DFT results

With GGA-PBE, we obtain for RuHfPb$_2$O$_6$ (P4mm, no. 99) a ρ of 9.624 g/cm3, an average nearest-neighbour interatomic distance of 2.134 Å, an a-axis length of 5.776 Å, a c-axis lattice parameter of 4.085 Å and an average first-shell bond length around the Ru site of 2.002 Å. Calculations on silver niobate (AgNbO$_3$) (Fd$\bar{3}$m, no. 227) with GGA-PBE yield a ρ of 5.681 g/cm3, an average nearest-neighbour interatomic distance of 2.126 Å, an a-axis length of 10.52 Å and an average distance from the Nb site to its 6 nearest neighbors of 1.988 Å. In experiments on AgNbO3 (phase not stated), the density is 6.8 g/cm³ (theoretical (X-ray) density). Calculations on Heusler SnNi$_2$V (Fm$\bar{3}$m, no. 225) with GGA-PBE (remark: not the ground state) yield a ρ of 8.611 g/cm3, an average nearest-neighbour interatomic distance of 2.620 Å, an a-axis length of 6.050 Å and an average distance from the V site to its 8 nearest neighbors of 2.620 Å. Experimentally, it has a = 6.04 Å (L2_1). Calculations on Al$_4$P$_2$AsSb (R3m, no. 160) with GGA-PBEsol yield a ρ of 3.303 g/cm3, an average nearest-neighbour interatomic distance of 2.420 Å, an a-axis length of 4.019 Å, a c-axis lattice parameter of 39.53 Å and an average distance from the Al site to its 4 nearest neighbors of 2.467 Å. Calculations on indium(I) chloride (InCl) (Cmcm, no. 63) with GGA-PBEsol yield a ρ of 4.524 g/cm3, an average nearest-neighbour interatomic distance of 2.826 Å, an a-axis length of 4.247 Å, a lattice parameter b of 11.90 Å, a c-axis lattice parameter of 4.366 Å and an average distance from the Cl site to its 5 nearest neighbors of 3.043 Å. Experiment gives it a density of 4.18 g/cm³ (red, 298 K). With GGA-PBEsol, we obtain for TiGe (P4/nmm, no. 129) a ρ of 6.283 g/cm3, an average nearest-neighbour interatomic distance of 2.562 Å, an a-axis length of 3.487 Å, a c-axis lattice parameter of 5.238 Å and an average distance from the Ge site to its 9 nearest neighbors of 2.758 Å. When TiGe (orthorhombic, Pmm2) is measured, the density is 5.86 g/cm³. With GGA-PBEsol, we obtain for Li (Im-3m) a ρ of 0.572 g/cm3, an average nearest-neighbour interatomic distance of 2.969 Å, an a-axis length of 3.428 Å and an average distance from the Li site to its 8 nearest neighbors of 2.969 Å. As measured, it has a density of 0.534 g/cm³ (bc cubic, 293 K) and a = 3.51 Å. With r²SCAN, we obtain for Ti$_2$MoNbSi$_4$ (Pmm2, no. 25) a ρ of 5.535 g/cm3, an average nearest-neighbour interatomic distance of 2.592 Å, an a-axis length of 3.289 Å, a lattice parameter b of 7.842 Å, a c-axis lattice parameter of 4.617 Å and an average distance from the Mo site to its 12 nearest neighbors of 2.809 Å. With LDA, we obtain for In$_3$PAs$_2$ (I$\bar{4}$m2, no. 119) a ρ of 5.469 g/cm3, an average nearest-neighbour interatomic distance of 2.575 Å, an a-axis length of 4.225 Å, a c-axis lattice parameter of 17.87 Å and an average distance from the In site to its 4 nearest neighbors of 2.585 Å. With r²SCAN, we obtain for Ga2PAs (P3m1) (P3m1 order with 17% unlike pairs) a ρ of 4.747 g/cm3, an average nearest-neighbour interatomic distance of 2.390 Å, an a-axis length of 3.930 Å and a c-axis lattice parameter of 19.25 Å. With GGA-PBEsol, we obtain for tungsten mononitride (WN) (P6$_3$/mmc, no. 194) a ρ of 16.48 g/cm3, an average nearest-neighbour interatomic distance of 2.177 Å, an a-axis length of 2.828 Å, a c-axis lattice parameter of 5.758 Å and an average distance from the W site to its 6 nearest neighbors of 2.177 Å. Experiment gives WN (phase not stated) a density of 15940 kg/m³. Calculations on AlB$_3$As$_4$ (P$\bar{6}$m2, no. 187) with PBE+D3(BJ) yield a ρ of 3.764 g/cm3, an average nearest-neighbour interatomic distance of 2.077 Å, an a-axis length of 3.596 Å, a c-axis lattice parameter of 14.14 Å and an average distance from the As site to its 3 nearest neighbors of 2.077 Å. With GGA-PBE, we obtain for Al3GaN4 (P3m1) a ρ of 3.931 g/cm3, an average nearest-neighbour interatomic distance of 1.914 Å, an a-axis length of 3.150 Å, a c-axis lattice parameter of 20.32 Å and an average first-shell bond length around the Ga site of 1.941 Å. Calculations on Ga$_4$Fe (Im$\bar{3}$m, no. 229) with GGA-PBE (remark: doubtful) yield a ρ of 6.426 g/cm3, an average nearest-neighbour interatomic distance of 2.413 Å, an a-axis length of 5.572 Å and an average distance from the Fe site to its 8 nearest neighbors of 2.413 Å. Calculations on ScCuBr$_4$ (C2/m, no. 12) with PBE+D3(BJ) yield a ρ of 4.553 g/cm3, an average nearest-neighbour interatomic distance of 2.631 Å, an a-axis length of 12.65 Å, a lattice parameter b of 3.789 Å, a c-axis lattice parameter of 6.570 Å and a lattice angle β of the conventional cell of 97.45 deg. With GGA-PBE, we obtain for nickel (Ni) a ρ of 8.962 g/cm3, an average nearest-neighbour interatomic distance of 2.487 Å, an a-axis length of 3.517 Å and an average distance from the Ni site to its 12 nearest neighbors of 2.487 Å. In the lab, it shows a density of 8.9 g/cm³ (cubic, 293 K) and a = 3.52 Å (fcc, 298 K). With GGA-PBEsol, we obtain for Al5GaN4As2 (P31m) a ρ of 4.057 g/cm3, an average nearest-neighbour interatomic distance of 1.989 Å, an a-axis length of 5.926 Å, a c-axis lattice parameter of 5.525 Å and an average first-shell bond length around the Al site of 2.021 Å. Calculations on TiZrBa$_2$O$_6$ (Fm$\bar{3}$m, no. 225) (+1.6% (110) biaxial strain) with GGA-PBEsol yield a ρ of 6.131 g/cm3, an average nearest-neighbour interatomic distance of 2.174 Å, a shortest O–X distance (X in the first shell) of 1.982 Å, a distance from oxygen to the furthest atom in its first coordination sphere of 2.124 Å and a (110) out-of-plane strain of -1.037 %. With GGA-PBE, we obtain for O3-sodium cobalt oxide a ρ of 4.900 g/cm3, an average nearest-neighbour interatomic distance of 2.050 Å, an a-axis length of 2.928 Å, a c-axis lattice parameter of 15.60 Å and an average distance from the Na site to its 6 nearest neighbors of 2.343 Å. Experimentally, NaCoO2 (R-3m) has a = 2.889, c = 15.609 Å (O3 three-layer trigonal, single crystal, hexagonal setting, single-crystal diffraction). With GGA-PBEsol, we obtain for CaGe2 (P63mc) a ρ of 4.464 g/cm3, an average nearest-neighbour interatomic distance of 2.679 Å, an a-axis length of 3.987 Å, a c-axis lattice parameter of 10.01 Å and a minimum pair distance r$_{min}$ around Ca sites of 2.960 Å. Calculations on inverse Heusler Mn2CoGe (F-43m) (+0.5% uniaxial strain along [001]) with GGA-PBEsol (remark: doubtful) yield a ρ of 8.892 g/cm3, an average nearest-neighbour interatomic distance of 2.447 Å, a shortest Co–X distance (X in the first shell) of 2.447 Å, a distance from cobalt to the furthest atom in its first coordination sphere of 2.447 Å and an average transverse strain of -0.206 %. With GGA-PBEsol, we obtain for CdBeSSe (R3m, no. 160) a ρ of 4.668 g/cm3, an average nearest-neighbour interatomic distance of 2.229 Å, an a-axis length of 3.857 Å, a c-axis lattice parameter of 19.25 Å and an average distance from the Be site to its 4 nearest neighbors of 2.259 Å. Calculations on Hf$_3$SnPb$_2$O$_9$ (P4/mmm, no. 123) with GGA-PBEsol yield a ρ of 9.677 g/cm3, an average nearest-neighbour interatomic distance of 2.223 Å, an a-axis length of 4.109 Å, a c-axis lattice parameter of 12.33 Å and an average distance from the Hf site to its 6 nearest neighbors of 2.054 Å. Calculations on B2NP (P-6m2) with rev-vdW-DF2 yield a ρ of 2.269 g/cm3, an average nearest-neighbour interatomic distance of 1.687 Å, an a-axis length of 2.921 Å, a c-axis lattice parameter of 6.594 Å and an average distance from the P site to its 3 nearest neighbors of 1.687 Å. With GGA-PBEsol, we obtain for AgNiO4 (Amm2) a ρ of 6.244 g/cm3, an average nearest-neighbour interatomic distance of 1.944 Å, an a-axis length of 4.156 Å, a lattice parameter b of 2.864 Å, a c-axis lattice parameter of 10.30 Å and an average distance from the Ni site to its 4 nearest neighbors of 1.858 Å. With GGA-PBE, we obtain for A15 vanadium-gallium (-1% (001) biaxial strain) a ρ of 6.790 g/cm3, an average nearest-neighbour interatomic distance of 2.430 Å, a shortest Ga–X distance (X in the first shell) of 2.661 Å, a distance from gallium to the furthest atom in its first coordination sphere of 2.686 Å and a (001) out-of-plane strain of 1.264 %. In experiments on unstrained V3Ga (Pm-3n), the density is 6.64 g/cm³ (x-ray lattice parameters). With r²SCAN, we obtain for AlAgSSe (R3m, no. 160) a ρ of 4.356 g/cm3, an average nearest-neighbour interatomic distance of 2.317 Å, an a-axis length of 4.024 Å, a c-axis lattice parameter of 20.05 Å and an average distance from the Al site to its 4 nearest neighbors of 2.430 Å. Calculations on α-chromium with GGA-PBE (remark: doubtful) yield a ρ of 7.492 g/cm3, an average nearest-neighbour interatomic distance of 2.465 Å, an a-axis length of 2.846 Å and an average distance from the Cr site to its 8 nearest neighbors of 2.465 Å. As measured, it has a density of 7.19 g/cm³ (wrought metal) and a = 2.89 Å (bcc, 300 K). Calculations on MnCrAs$_2$ (Pmc2$_1$, no. 26) with GGA-PBEsol yield a ρ of 7.722 g/cm3, an average nearest-neighbour interatomic distance of 2.357 Å, an a-axis length of 3.252 Å, a lattice parameter b of 6.085 Å, a c-axis lattice parameter of 5.580 Å and an average distance from the Mn site to its 6 nearest neighbors of 2.439 Å. With LDA, we obtain for PtSb$_4$ (Ccce, no. 68) a ρ of 9.366 g/cm3, an average nearest-neighbour interatomic distance of 2.786 Å, an a-axis length of 6.297 Å, a lattice parameter b of 12.02 Å, a c-axis lattice parameter of 6.392 Å and an average distance from the Sb site to its 2 nearest neighbors of 2.813 Å. With GGA-PBE, we obtain for In$_4$P$_3$N (P$\bar{4}$3m, no. 215) (-1.6% (001) biaxial strain) a ρ of 5.073 g/cm3, an average nearest-neighbour interatomic distance of 2.369 Å, a shortest In–X distance (X in the first shell) of 2.263 Å, a distance from indium to the furthest atom in its first coordination sphere of 2.547 Å and a (001) out-of-plane strain of 1.743 %. With GGA-PBE, we obtain for Mo6LaSe8 (R-3) a ρ of 6.984 g/cm3, an average nearest-neighbour interatomic distance of 2.580 Å, an a-axis length of 9.570 Å, a c-axis lattice parameter of 12.11 Å and an average distance from the La site to its 2 nearest neighbors of 2.939 Å. Experimentally, Mo6LaSe8 (R-3) has a = 9.52, c = 12 Å (rhombohedral, hexagonal axes).